double perovskite Ba2YSbO6 (Fm-3m): theory against experiment

Static dielectric constant. Calculations give 20.87 with r2SCAN+D3(BJ), 21.7 with DFT-r2SCAN, 20.6 with r2SCAN+rVV10, 23.6 with DFT-HSE06 and 26.39 with DFT-PBEsol. Measurements give 25 (cubic).

Lattice constant a. Calculations give 8.414 Å with DFT-HSE06, 8.398 Å with DFT-PBEsol and 8.434 Å with DFT-r2SCAN. Measurements give 8.403 Å.